Rb2SrUSe4 (P2/m) by HSE06 -> theoretical smallest valence-to-conduction band separation at the same k-point 2.56 eV
K2Na2Sm4Nb2O13 (C2/c) by r²SCAN (remark: 4f levels left out) -> theoretical smallest valence-to-conduction band separation at the same k-point 4.45 eV
orthorhombic Bi₃GaTe₆ (Cmc2₁, no. 36) by HSE06 -> theoretical smallest valence-to-conduction band separation at the same k-point 0.95 eV, theoretical energy gap including spin-orbit interaction 0.33 eV, theoretical lowest direct energy gap with spin–orbit effects 0.52 eV
monoclinic C₂H₂N₆ (P2₁/c, no. 14) by HSE06 -> theoretical smallest valence-to-conduction band separation at the same k-point 4.57 eV, theoretical energy gap including spin-orbit interaction 4.46 eV
trigonal Ca₂MgS₃ (P3̄m1, no. 164) by GW (G0W0@r²SCAN) -> theoretical smallest valence-to-conduction band separation at the same k-point 5.42 eV, Z(VBM) 0.78, quasiparticle weight at the conduction band minimum 0.82
triclinic C₁₉H₁₆N₂O (P1̄, no. 2) by HSE06 -> theoretical smallest valence-to-conduction band separation at the same k-point 3.63 eV, theoretical energy gap including spin-orbit interaction 3.61 eV
cubic barium hexafluorotitanate (Fm3̄m, no. 225) by HSE06 -> theoretical smallest valence-to-conduction band separation at the same k-point 7.20 eV, theoretical energy gap including spin-orbit interaction 7.18 eV
LiY5Mo2O12 (Cm) by r²SCAN+U -> theoretical smallest valence-to-conduction band separation at the same k-point 1.64 eV
orthorhombic Bi₅O₇I (Ibca, no. 73) by HSE06 -> theoretical smallest valence-to-conduction band separation at the same k-point 3.80 eV, theoretical energy gap including spin-orbit interaction 3.06 eV, theoretical lowest direct energy gap with spin–orbit effects 3.18 eV [experiment: band gap = 2.59 eV (orthorhombic, powder, UV-Vis diffuse reflectance)]
orthorhombic CsClO₂ (Cmcm, no. 63) by HSE06 -> theoretical smallest valence-to-conduction band separation at the same k-point 4.50 eV, theoretical energy gap including spin-orbit interaction 4.16 eV
trigonal KLiPbCl₆ (P312, no. 149) by HSE06 -> theoretical smallest valence-to-conduction band separation at the same k-point 2.90 eV, theoretical energy gap including spin-orbit interaction 2.85 eV, theoretical lowest direct energy gap with spin–orbit effects 2.88 eV
monoclinic LaBi₃Fe₄O₁₂ (Pm, no. 6) by HSE06 -> theoretical smallest valence-to-conduction band separation at the same k-point 3.25 eV, theoretical energy gap including spin-orbit interaction 2.93 eV
Cs2PbCuF6 (Fm-3m) by HSE06 -> theoretical smallest valence-to-conduction band separation at the same k-point 3.33 eV, theoretical energy gap including spin-orbit interaction 3.10 eV
monoclinic MgV₄Sb₂(PO₄)₆ (C2, no. 5) by r²SCAN+U -> theoretical smallest valence-to-conduction band separation at the same k-point 0.26 eV, theoretical energy gap including spin-orbit interaction 0.26 eV
rhombohedral Na₂AmIO₆ (R3̄, no. 148) by HSE06 -> theoretical smallest valence-to-conduction band separation at the same k-point 2.72 eV
rhombohedral NiSi(BO₃)₂ (R3̄, no. 148) by r²SCAN+U -> theoretical smallest valence-to-conduction band separation at the same k-point 4.63 eV
triclinic C₁₈H₁₅Cl₃O₂ (P1̄, no. 2) by HSE06 -> theoretical smallest valence-to-conduction band separation at the same k-point 3.17 eV, theoretical energy gap including spin-orbit interaction 3.17 eV
monoclinic C₈H₁₀N₄OS₂ (P2₁, no. 4) by r²SCAN+rVV10 -> theoretical smallest valence-to-conduction band separation at the same k-point 1.53 eV
orthorhombic ordered Hf₀.₅Zr₀.₅NI (Pmm2, no. 25) by r²SCAN+rVV10 -> theoretical smallest valence-to-conduction band separation at the same k-point 1.83 eV, theoretical energy gap including spin-orbit interaction 1.71 eV
Rb2CoAgH6 (P-3m1) by HSE06 -> theoretical smallest valence-to-conduction band separation at the same k-point 3.56 eV, theoretical energy gap including spin-orbit interaction 3.55 eV
monoclinic CsKVCl₆ (Cm, no. 8) by r²SCAN+U+rVV10 -> theoretical smallest valence-to-conduction band separation at the same k-point 0.87 eV
Na3Nd3ZrSe8 (R-3m) by HSE06 (remark: 4f levels left out) -> theoretical smallest valence-to-conduction band separation at the same k-point 2.12 eV
monoclinic ZnCr₂(SeO₃)₄ (Pc, no. 7) by HSE06 -> theoretical smallest valence-to-conduction band separation at the same k-point 4.03 eV
Sr2VWO6 (Fm-3m) by HSE06 -> theoretical smallest valence-to-conduction band separation at the same k-point 1.19 eV, theoretical energy gap including spin-orbit interaction 0.85 eV